rhombohedral Mn₃WO₆ in No. 148, -1.5% uniaxial strain parallel to [112̄0] by r²SCAN (remark: not the ground state) -> volume 12 Å³/atom [measured: unstrained Mn3WO6 (R-3): volume 11.96 Å³/atom (diffraction)]
rhombohedral In₂O in No. 166 by vdW-DF-cx -> density of states within about 0.2 eV of the Fermi level 0.200 states/eV per atom